First-principles data

Q: What does BLYP give for CdCo (P6/mmm, #191) (uud state) (remark: doubtful)?
A: The magnetic moment per atom is 0.21 μB per atom.

Q: What does rMS-RPBEl give for In5As2Sb3 (Imm2)?
A: The formation energy from the elements is -0.15 eV per atom.

Q: What does PET-MAD-S 1.6+D3(BJ) (machine-learned potential) give for InAl3P2SbAs (Cm) (+2% biaxial strain in the (100) plane, other dimensions held)?
A: The strain energy is 9.351 meV per atom and the mean in-plane normal stress in the tension-positive convention is 3.008 GPa.

Task: estimate the DFT (r2SCAN) result for Mg2FeH6 (Fm-3m) (+6.75% shear strain between [110] and [001]) (remark: doubtful).
Answer: lowest zone-center optical phonon frequency (negative if imaginary) 103.6 cm⁻¹

Task: estimate the PBEsol+D3(BJ) result for PbCaK₂Br₆ (Fm3̄m, #225).
Answer: m_e* 0.42 m_0

Q: What does DFT (r2SCAN) give for Cu₂Mg₂Ba₃As₄ (P3̄m1, #164)?
A: The elastic stiffness constant C13 is 28.80 GPa, the elastic stiffness constant C33 is 95.75 GPa, the elastic stiffness constant C44 is 37.88 GPa, the Poisson's ratio (Voigt–Reuss–Hill average) is 0.220, the longitudinal wave speed c_L in a polycrystal is 4.471 km/s and the polycrystalline shear wave velocity is 2.679 km/s.

Task: estimate the DFT-PBEsol result for K2IrBr5 (P4/mmm).
Answer: formation energy from the elements -1.07 eV per atom

Q: What does r2SCAN+D3(BJ)-ATM give for Ga₂Al₂In₃P₂As₅ (Cm, #8)?
A: The formation energy from the elements is -0.46 eV per atom.

Task: estimate the DFT (r2SCAN) result for Pt₃PdSi₄ (P1̄, #2).
Answer: longest Pt–neighbour distance in the first coordination sphere 2.948 angstrom

Q: What does DFT-PBEsol give for fcc Fe (-1.5% axial strain in the [110] direction)?
A: The volume per atom is 9.8 Å^3/atom.
In the lab, unstrained Fe (Fm-3m) shows a volume of 11.89 Å³/atom (diffraction).

Task: estimate the DFT (r2SCAN) result for RuSr₂S₄ (I4/mmm, #139).
Answer: volume per atom 22.8 Å^3/atom

Task: estimate the hybrid DFT (HSE06) result for Cd₃PbS₄ (Cc, #9).
Answer: theoretical E_g 1.92 eV

Q: What does DFT (r2SCAN) give for SnCuNi₃Ca₂Si (P3m1, #156)?
A: The N(E) within ~0.2 eV of E_F is 0.508 states/eV per atom, the shear modulus (VRH average) is 36.88 GPa, the polycrystalline Young's modulus (Hill) is 94.62 GPa, the elastic stiffness constant C11 is 186.1 GPa, the elastic stiffness constant C12 is 74.39 GPa and the elastic stiffness constant C13 is 21.94 GPa.

Q: What does DFT (r2SCAN) give for HfAg₃NaTe₄ (P4̄3m, #215)?
A: The volume per atom is 32.5 Å^3/atom.

Q: What does DFT (r2SCAN) give for Mn4FeAl2O (P-3m1)?
A: The magnetic moment per atom is 2.24 μB per atom.

Q: What does DFT (r2SCAN) give for triclinic Mo₂Ag₂O₇ ((100) plane strained biaxially by +1%)?
A: The volume per atom is 13.7 Å^3/atom.
Measurements on unstrained Mo2Ag2O7 (P-1) find a volume of 13.37 Å³/atom (diffraction).